TlSbO3 (R-3, no. 148), at the lattice parameters of BiSbO3
functional: MS2
average electron effective mass: 0.86 m₀

GaAl3N4 (Cm, no. 8), biaxial ε∥ = -1%, (001) plane
functional: PBEsol
longest Ga bond length in the first coordination shell: 1.943 Å
strain component in the direction normal to (001): 0.710 %

AgInAu2Sn (P3m1, no. 156), biaxial ε∥ = +2.4%, (10-10) plane
functional: TPSS
mean density of states in a window of roughly ±0.2 eV centred on EF: 0.361 states/eV per atom

SrFe2HfO6 (R3), +1% biaxial strain in the (0001) plane
functional: PBE
volume per atom: 12.2 Å³/atom

Ti2TaCu6Pt3 (Pmm2, no. 25)
functional: LDA
mean density of states in a window of roughly ±0.4 eV centred on EF: 1.063 states/eV per atom

marcasite-type ruthenium diantimonide (Pnnm, no. 58)
functional: TPSS
volume per atom: 21.4 Å³/atom
observed: volume = 21.05 Å³/atom (diffraction)

PbSrTi2O6 (P4/mmm, no. 123), at 20 GPa
functional: PBE
remark: doubtful
average electron effective mass: 0.59 m₀

BaAl2ZrO6 (R32, no. 155)
functional: r²SCAN+D3(BJ)-ATM
mh* (harmonic average over directions): 1.068 m₀

Cu2CdSnO4 (P4mm)
functional: vdW-DF-C09
formation energy from the elements: -0.85 eV/atom

Zn2SSe (R3m, no. 160), [0001] axis strained by +2.4%, remaining dimensions unchanged
functional: PBEsol
mean nearest-neighbor separation: 2.372 Å
minimum first-shell coordination distance d_min of S: 2.347 Å
longest S bond length in the first coordination shell: 2.369 Å

Ir2Co3 (Immm)
functional: PBE
net magnetic moment μ: 0.95 Bohr magnetons per atom

Ga3P2As (Imm2, no. 44)
functional: GFN1-xTB (tight binding)
volume per atom: 22.9 Å³/atom